Q: What does GGA-PBEsol give for CrPd3Co2O6 in C2/m, monoclinic ((001) plane strained biaxially by -0.75%)?
A: The a is 4.874 angstrom, the b is 8.443 angstrom, the lattice constant c is 6.182 angstrom, the theoretical density is 7.918 g/cm^3, the mean nearest-neighbour distance is 1.918 angstrom and the shortest Cr–neighbor distance in the first coordination shell is 1.931 angstrom.

Task: estimate the mBJ result for α-aluminum arsenate.
Answer: conduction-band effective mass 0.68 mₑ

Q: What does GGA-PBEsol give for GeSi3 in C2, monoclinic (remark: doubtful: the gap is so narrow that the bands may be crossed or inverted)?
A: The calculated electronic band gap is 0.02 eV.

Q: What does GGA-PBEsol give for HfSi3C2Ge2 in Pm?
A: The mean density of states in a window of roughly ±0.2 eV centred on EF is 0.150 states/eV per atom.

Task: estimate the GGA-PBE result for YGaAlN3 in P3m1.
Answer: mean atomic volume 11.0 Å³/atom

Q: What does PET-OMAD-S (machine-learned potential) give for VMo4Si10 in I4/mmm (-1.6% uniaxial strain along [001])?
A: The mean atomic volume is 13.0 Å³/atom.

Q: What does GGA-PBEsol give for SnSiGe2 in I-42d (-1% biaxial strain in the (001) plane)?
A: The lowest zone-centre optic mode frequency (negative when imaginary) is 60.52 cm⁻¹.

Task: estimate the r²SCAN result for lithium chloride in P63mc, hexagonal.
Answer: calculated electronic band gap 6.65 eV
Measurements on LiCl (phase not stated) find a band gap of 9.4 eV (minimum gap).

Q: What does GFN1-xTB (tight binding) give for RuO2 in P42/mnm (-1% uniaxial strain along [001]) (remark: without LO-TO splitting)?
A: The maximum zone-center phonon frequency (no LO-TO splitting) is 527 cm⁻¹.
When unstrained RuO2 (rutile, P42/mnm) is measured, the highest zone-centre phonon is 715 cm⁻¹ (B2g, highest of Raman-active modes only, Raman scattering).

Task: estimate the GFN1-xTB (tight binding) result for 2H-WSSe ((0001) in-plane biaxial strain of +2%, no out-of-plane cell relaxation).
Answer: calculated electronic band gap 1.44 eV
When WSSe (P3m1) is measured, the optical gap is 1.89 eV (film, 1 layer, 4 K, reflectance contrast and photoluminescence).

Task: estimate the GGA-PBE result for CdZnSnO4 in Pmma, orthorhombic ((001) plane strained biaxially by +1.6%).
Answer: conduction-band effective mass 0.15 mₑ

Q: What does PET-OMAD-S (machine-learned potential) give for wurtzite SiGe in P63mc (+2.4% uniaxial strain along [11-20]) (remark: without LO-TO splitting)?
A: The maximum zone-center phonon frequency (no LO-TO splitting) is 395 cm⁻¹.
As measured, Si0.5Ge0.5 (diamond-type random alloy, Fd-3m) has a highest zone-centre phonon of 490 cm⁻¹ (film, 300 K, Raman scattering).